Task: estimate the rVV10 result for LiCuHfBr6 (R3).
Answer: volume per atom 27.2 Å3/atom

Task: estimate the DFT-PBEsol result for YRh₂GeAs (I4mm, #107).
Answer: E_form -0.92 eV per atom

Task: estimate the DFT-r2SCAN result for NaIn₃P₂Te₂ (P4̄m2, #115) ((001) plane strained biaxially by -1%).
Answer: volume per atom 31.1 Å3/atom

Task: estimate the DFT-PBEsol result for Ag ((111) plane strained biaxially by +3%).
Answer: ρ0λ within the basal plane 8.690 10⁻¹⁶ Ω m², product of resistivity and electron mean free path along the c direction 8.292 10⁻¹⁶ Ω m² and mean in-plane stress (negative in compression) 4.962 GPa

Task: estimate the AM05 result for Li₃Y₂ScS₃Te₃ (P31m, #157).
Answer: orientationally averaged effective hole mass (harmonic average) 0.353 mₑ

Q: What does PET-OMAD-S (machine-learned potential) give for HfZr3Ir4As4 (P-43m)?
A: The E_form is -0.87 eV per atom.

Task: estimate the MACE-MPA-0 (machine-learned potential) result for hexagonal Mn3Ge (P63/mmc) (-2.25% uniaxial strain along [0001], other dimensions held).
Answer: lowest optical-branch frequency at the BZ center (negative for an imaginary mode) 84.38 1/cm

Task: estimate the DFT-PBEsol result for ordered GaP₀.₄Sb₀.₆ (Imm2, #44).
Answer: volume per atom 24.8 Å3/atom

Task: estimate the DFT-PBEsol result for D03 Fe₃Al.
Answer: DOS near EF (about ±0.2 eV) 0.896 states/eV per atom, average vF 2.370 10⁵ m/s, spin polarization near the Fermi level -31.17 % and max. atomic spin moment ms 2.346 μB
In the lab, it shows an ordered moment of 2.14 μB (D03, for Fe, the other Fe site, not Fe1).

Task: estimate the DFT-r2SCAN result for GaNbO₄ (C2/m, #12).
Answer: volume per atom 12.4 Å3/atom
As measured, GaNbO4 (C2) has a volume of 12.59 Å³/atom (diffraction).

Task: estimate the rMS-RPBEl result for K₂CdGeTe₄ (I4̄, #82) (remark: doubtful).
Answer: effective mass of electrons 0.43 mₑ

Q: What does rigid-ion Morse (force field) give for ordered Mg₀.₅Zn₀.₅O (Pmn2₁, #31) ((001) plane strained biaxially by +1.6%)?
A: The volume per atom is 12.3 Å3/atom.